Calculated properties

| Compound | Space group | System | observed | Method | Remark | Result |
|---|---|---|---|---|---|---|
| Ga₇InAs₈ | #6 | - | - | r²SCAN | - | hole mass (harmonic mean over directions) 0.134 m_e |
| titanium disulfide | #164 | - | - | optB88-vdW | - | lowest optical phonon at the zone centre (negative if imaginary) 132.0 cm⁻¹ |
| gallium phosphide | - | - | static permittivity 11.1 (zincblende, 298 K) | PBEsol+D3(BJ) | - | static dielectric constant 12.3 |
| ZrTiO4 | C2/m | +1.5% biaxial strain in the (010) plane, other dimensions held | - | PBEsol | - | lowest optical phonon at the zone centre (negative if imaginary) 108.1 cm⁻¹ |
| InNa₃S₂ | #47 | - | - | LDA | - | formation energy -0.68 eV/atom |
| scandium arsenate | #82 | - | - | SevenNet-l3i5 (machine-learned potential) | - | elastic constant C44 12.71 GPa; Poisson's ratio (Hill average) 0.253; longitudinal speed of sound in a polycrystal 4.129 km/s; transverse speed of sound in a polycrystal 2.376 km/s; elastic Debye temperature 271.3 K |
| PbGeC₂ | #115 | - | - | PBEsol | - | density 8.541 g/cm³; mean distance to the nearest neighbour 2.077 Å; lattice constant a 3.450 Å; lattice constant c 4.963 Å; mean distance from the Ge site to its 4 nearest neighbours 2.024 Å |
| KCu₂Se₂ | #139 | - | - | SCAN | - | density of states within about 0.2 eV of the Fermi level 0.501 states/eV per atom |
| zinc-blende SiGe | #216 | -1.6% equibiaxial strain in (001) | - | Tersoff (force field) | - | energy relative to the unstrained cell 5.332 meV/atom; mean in-plane stress, positive in tension -2.544 GPa |
| CsCdClI2 | Pmmm | +0.5% biaxial strain in the (010) plane | - | PBE | doubtful | electron effective mass 0.26 m_e |
| NbMoTe3 | P21/m | - | - | PBE | - | density 7.923 g/cm³; mean distance to the nearest neighbour 2.723 Å; lattice constant a 7.061 Å; lattice constant b 3.609 Å; lattice constant c 9.754 Å; β of the conventional cell 105.4 ° |
| Ni₃Al₄ | #12 | uniaxial strain ∥ [100]: -2.4% | - | PBE | - | density of states within about 0.2 eV of the Fermi level 0.483 states/eV per atom |
| HfPtS₄ | #10 | +1.5% equibiaxial strain in (100) | - | rVV10 | - | energy relative to the unstrained cell 3.854 meV/atom; mean in-plane stress, positive in tension 2.048 GPa |
| pyrite iron disulfide | #205 | - | longitudinal speed of sound 8.1 km/s (pyrite), transverse speed of sound 5.01 km/s (from the shear modulus and density), Debye temperature 645 K (from Debye-type fit to thermal expansion) | PET-MAD-S 1.6 (machine-learned potential) | - | longitudinal speed of sound in a polycrystal 7.962 km/s; transverse speed of sound in a polycrystal 4.948 km/s; elastic Debye temperature 688.4 K |
| TaV₂ Laves phase | #227 | +1.2% equibiaxial strain in (001) | unstrained TaV2 (Fd-3m): volume 15.29 Å³/atom (diffraction) | PET-OMAD-S (machine-learned potential) | - | volume 14.7 Å³/atom |
| Ti₆GaAs | #187 | +1% equibiaxial strain in (0001) | - | PBEsol | - | volume 15.7 Å³/atom |
| K₂VNbO₆ | #225 | - | - | SevenNet-0 (machine-learned potential) | - | elastic constant C11 119.3 GPa; elastic constant C12 189.8 GPa; elastic constant C44 80.41 GPa |
| Sn2Sb2Se5 | Cm | - | Sn2Sb2Se5 (phase not stated): formation enthalpy -338.6 kJ/mol (298 K, EMF) | WC | doubtful: it includes the strain energy of another functional's geometry | formation energy -0.30 eV/atom |
| hcp Sc | P63/mmc | - | highest zone-centre phonon 230.5 cm⁻¹ (inelastic neutron scattering) | PBEsol | without LO-TO splitting | highest zone-center phonon 236 cm-1 |
| ScAgO₂ | #194 | - | - | r²SCAN | - | volume 13.8 Å³/atom |
| 2H-tin disulfide | #164 | uniaxial strain ∥ [11-20]: -1% | unstrained SnS2 (P-3m1): smallest direct gap 2.88 eV (optical measurement) | LDA | - | calculated smallest direct gap 1.535 eV |
| C40 HfSn₂ | - | - | - | PBE | - | density of states within about 0.2 eV of the Fermi level 0.423 states/eV per atom |
| Bi₄SeTe₅ | #166 | - | - | optB88-vdW | - | formation energy -0.29 eV/atom |
| Y₂Al₃BN₆ | #8 | under 6 GPa | - | PBE | doubtful | hole mass (harmonic mean over directions) 2.623 m_e |